Simulation summary

HSE06 hybrid DFT predicts that the (001) surface of Sc5Sb4S (space group I4/mmm) (14.2 Å film) (remark: doubtful: it includes the strain energy of another functional's geometry) has a surface energy of 0.60 J/m2.
TASK predicts that a neutral Ni-on-In antisite in LiZrNiIn (space group F-43m) (32-atom cell) has a net spin moment of the cell of 3 μB and a largest spin moment on one atom of 1.132 μB.
HSE06 hybrid DFT gives I(S) in BaCu3S3 (space group #148) (1 of 12 replaced) a substitution energy of -0.58 eV.
DFT (PBEsol) gives Sr2MgBi2 (space group Cmc21) a lowest optical phonon at the zone centre (negative if imaginary) of 44.97 cm⁻¹.
DFT (PBEsol) gives neutral Co(Ni) (site 1 of 4) in Co3Ni4Al7 (space group #6) (28-atom supercell, referenced to the pure elements) a formation energy of 0.17 eV.
EAM (force field) predicts that CoAg (space group P-3m1) has a lowest optical phonon at the zone centre (negative if imaginary) of 61.65 cm⁻¹.
r2SCAN meta-GGA gives Hf2CrN3 (001) (space group #71) (9.2 Å thick film) a surface energy of 2.79 J/m2.
TASK gives TiHfTaSe6 (space group #8) a density of states within about 0.2 eV of the Fermi level of 0.369 states/eV per atom.
DFT-LDA predicts that Pb5S2SeTe2 (010) (space group #44) (12.4 Å thick film) (remark: doubtful: it includes the strain energy of another functional's geometry) has a surface energy of 0.24 J/m2.
Experimentally, TiGe2 (Fddd) has a volume of 15.97 Å³/atom (diffraction). DFT (PBEsol) gives TiGe2 (space group #62) a volume of 16.0 Å³/atom.
DFT-LDA predicts that the (110) surface of Nb4WMo5 (space group P4/mmm) (9.0 Å film) has a calculated band gap of 0.00 eV.
DFT (PBEsol) predicts that TiFeCuAl (110) (space group #216) (12.4 Å thick film) has a surface energy of 2.13 J/m2.
rev-vdW-DF2 gives a (010)-oriented slab of Y3Si (approx. thickness 14 Å, Lu instead of the outermost Y) a density of states within about 0.2 eV of the Fermi level of 1.149 states/eV per atom.
r2SCAN meta-GGA predicts that InGaPSb (100) (space group #25) (10.5 Å thick film) has a surface energy of 0.43 J/m2.
DFT (PBEsol) gives Au2CuSn3 (space group C2/m) a bulk modulus of 91 GPa.
r2SCAN meta-GGA predicts that neutral Zn(Ti) (site 1 of 2) in Ti4Pd5Zn (space group #123) (supercell of 40 atoms) has a density of states within about 0.4 eV of the Fermi level of 0.931 states/eV per atom.
DFT-LDA gives Te(Se) (site 2 of 3) in ZrPt2S3Se3 (space group #156) (1 of 12 replaced) (remark: doubtful: it includes the strain energy of another functional's geometry) a substitution energy of 0.32 eV.
DFT (PBEsol) predicts that MnFe3Ni (space group #42) has a net magnetic moment of 1.48 μB/atom.
HSE06 hybrid DFT gives neutral V(Lu) in a sheet of LuH2Br (supercell of 32 atoms) a calculated widest gap near the Fermi level of 2.229 eV and a calculated gap between filled and empty levels of 0.000 eV.
r2SCAN meta-GGA predicts that ordered AgCl0.5Br0.5 (110) (space group #122) (8.5 Å thick film) has an ionization energy of 6.72 eV.
r2SCAN meta-GGA predicts that Ta3Au2 (space group #139) has a density of states within about 0.4 eV of the Fermi level of 0.558 states/eV per atom.
r2SCAN meta-GGA gives neutral V(In) (site 3 of 3) in Ba2In4GeSn3 (space group #115) (30-atom supercell, referenced to the pure elements) a formation energy of 0.77 eV.
r2SCAN meta-GGA gives Pd5Cu7 (space group C2/m) a density of states within about 0.4 eV of the Fermi level of 0.448 states/eV per atom.
r2SCAN+D3(BJ)-ATM predicts that the (001) surface of RhPt3In (space group Cmcm) (7.9 Å film) has a surface energy of 2.07 J/m2.
DFT-LDA gives Zn substituting for Al in AlSnO3 (space group P-31m) (1 in 6) a net spin moment of the cell of 1 μB and a largest spin moment on one atom of 0.119 μB.
HSE06 hybrid DFT predicts that neutral O(i) in NbPt8 (space group #139) (27-atom cell, Pt-rich growth conditions) (remark: doubtful: it includes the strain energy of another functional's geometry) has a formation energy of 1.98 eV.
In the lab, VIr3 (Pm-3m) shows a volume of 13.83 Å³/atom (diffraction). HSE06 hybrid DFT predicts that VIr3 (space group #194) has a volume of 13.6 Å³/atom.
PBEsol+DMFT predicts that N substituting for O (next to 1 Mo and 2 Ni) in wolframite-type NiMoO4 (space group P2/c) (1 in 16) (remark: not the ground state) has a largest lasting moment of a d shell in the paramagnet of 1.789 μB and a largest instantaneous moment of a d shell of 1.857 μB.
r2SCAN+D3(BJ) predicts that LaYCd6 (space group #123) has a density of states within about 0.4 eV of the Fermi level of 0.336 states/eV per atom.
MVS gives Sc5S7 (space group C2/m) a density of states within about 0.4 eV of the Fermi level of 0.237 states/eV per atom.
HSE06 hybrid DFT gives neutral Al(Cu) in CoCuAl2 (space group #225) (supercell of 32 atoms) a density of states within about 0.4 eV of the Fermi level of 0.357 states/eV per atom.
HISS gives the (010) surface of La3Bi7 (space group Cmmm) (13.1 Å film) a density of states within about 0.2 eV of the Fermi level of 0.446 states/eV per atom.